Calculated properties

* orthorhombic CAuClSe in Cmcm: rVV10 (remark: doubtful) mean electron effective mass 0.87 electron masses
* rhombohedral Ba2LaRuO6 in R-3: PBEsol+SOC largest spin moment on one atom 1.927 μB, largest orbital moment on one atom, in size 0.032 μB [observed: Ba2LaRuO6 (P-1): ordered moment 1.96 μB (powder, for Ru, neutron diffraction)]
* Li4UO5 in I4/m: r2SCAN lattice constant a 6.689 Å, lattice constant c 4.440 Å, density 5.780 g/cm³, mean distance to the nearest neighbour 2.034 Å [observed: a = 6.736, c = 4.457 Å]
* orthorhombic Bi2SbS4 in Imma, +2% uniaxial deformation along [100]: r2SCAN volume 27 Å³ per atom
* tetragonal Ba2Au3Se2Te2 in I4/mmm: r2SCAN density 7.173 g/cm³, mean distance to the nearest neighbour 2.830 Å, lattice constant a 5.454 Å, lattice constant c 19.90 Å, mean distance from the Au site to its 4 nearest neighbours 2.740 Å
* monoclinic C20H14S2 in P2_1/c, at a pressure of 1 GPa: SCC-DFTB+LJ (tight binding) (remark: doubtful) hole mass (harmonic mean over directions) 7.388 m_e
* trigonal BaIrSiO6 in P312: rev-vdW-DF2 net magnetic moment 0.2 μB per atom
* monoclinic C4H10F4SiS2 in P2_1/c: r²SCAN+rVV10+SOC formation energy -0.9 eV per atom
* Re2Se3Te in P3m1: rev-vdW-DF2 volume 21 Å³ per atom
* orthorhombic Ba2ZnO3 in Immm, uniaxial strain ∥ [100]: +2%, transverse dimensions constant: MGGAC (remark: doubtful) hole mass (harmonic mean over directions) 1.706 m_e
* orthorhombic Zn2MnPN4 in Amm2: MACE-MPA-0 (machine-learned potential) formation energy -0.3 eV per atom
* monoclinic HfNb2Si3Ge3 in C2: PBEsol density of states within about 0.2 eV of the Fermi level 0.237 states/eV per atom
* rhombohedral Ge7S6Te in R-3m: PET-MAD-S 1.6 (machine-learned potential) formation energy -0.1 eV per atom
* orthorhombic Sr4PdAu3 in Pmm2: PBEsol volume 28 Å³ per atom
* orthorhombic SnSe in Pnma, applied [100]–[001] shear of +4.5%: r²SCANh theoretical band gap 1.2 eV [observed: unstrained SnSe (B29, Pnma): band gap 0.88 eV]
* monoclinic FeGe2SeTe2 in C2/m: PBEsol (remark: doubtful: the cell's symmetry or starting geometry may have kept it from a lower structure) density of states within about 0.4 eV of the Fermi level 0.731 states/eV per atom, largest spin moment on one atom 2.886 μB
* hexagonal ScZn5 in P6/mmm: MACE-MPA-0 (machine-learned potential) bulk modulus 80 GPa
* orthorhombic CsAuHgSe2 in Cmme: PBEsol bulk modulus 18 GPa
* Pd8Ag in I4/mmm: SevenNet-l3i5 (machine-learned potential) lowest optical phonon at the zone centre (negative if imaginary) 101.6 cm⁻¹
* Hg3BeS2Se2 in Cmm2: LAK volume 25 Å³ per atom
* orthorhombic Ti5Zr in Amm2, in the Ti5Nb lattice: vdW-DF-C09 density of states within about 0.2 eV of the Fermi level 1.341 states/eV per atom
* tetragonal CaMnAs in P4/nmm, at a pressure of 4.5 GPa: PBEsol+SOC density of states within about 0.2 eV of the Fermi level 0.396 states/eV per atom, largest spin moment on one atom 1.936 μB, largest orbital moment on one atom, in size 0.021 μB
* trigonal ordered Cs1.5Na1.5Bi in P3m1: SCAN (remark: doubtful: it includes the strain energy of another functional's geometry) formation energy -0.4 eV per atom
* half-Heusler TiPdGe: SevenNet-0 (machine-learned potential) formation energy -0.7 eV per atom